| Compound | Symmetry | Case | Theory | Remark | Result | expt. |
|---|---|---|---|---|---|---|
| HgCd3STe3 | P3m1 | - | DFT (PBE) | doubtful: it includes the strain energy of another functional's geometry | heat of formation -0.48 eV/atom | - |
| CoNiCu | C2 | -1.5% biaxial strain in the (010) plane | DFT (PBEsol) | - | volume per atom 10.5 Å^3/atom | - |
| Pd5B | I4/mmm | +2.4% uniaxial strain along [110] | DFT (PBE) | - | calculated band gap 0.00 eV | - |
| NaScF4 | R-3m | - | B3LYP | - | calculated band gap 8.89 eV | - |
| TiNi austenite | - | - | DFT (PBEsol) | - | volume per atom 13.1 Å^3/atom | TiNi (P21/m): volume = 13.73 Å³/atom (diffraction) |
| In3AlN3As | Pm | on the lattice of In3AlN3P | DFT (PBEsol) | - | average nearest-neighbor distance 2.097 Å; average distance from the As site to its 4 nearest neighbors 2.486 Å | - |
| ordered Mg0.25Zn0.75O | Cm | -1.2% biaxial strain in the (100) plane | DFT (PBEsol) | - | frequency of the lowest Γ-point optical mode (negative values denote imaginary frequencies) 94.45 1/cm | - |
| Ni2Ir4Fe3Si3 | P-3m1 | - | MACE-MPA-0 (machine-learned potential) | - | frequency of the lowest Γ-point optical mode (negative values denote imaginary frequencies) -26.07 1/cm | - |
| ordered Sn0.875Si0.125 | P3m1 | +1.5% biaxial strain in the (0001) plane | DFT (r2SCAN) | - | perpendicular strain ε_⊥ along the (0001) normal -0.627 % | - |
| Ge-IV | - | - | Tersoff (force field) | - | bulk modulus B_0 72 GPa | Ge (diamond, Fd-3m): bulk modulus = 75 GPa (single crystal, adiabatic) |
| In2CuAgNi4 | Pm | - | PET-OMat-S (machine-learned potential) | - | heat of formation 0.00 eV/atom | - |
| Sn5GeSi4 | R3m | +2% biaxial strain in the (11-20) plane, other dimensions held | DFT (PBEsol) | - | electronic density of states near the Fermi level (within about 0.2 eV) 0.192 states/eV per atom; E_strain 7.826 meV per atom; average of the two in-plane principal stresses (tension taken as positive) 2.244 GPa | - |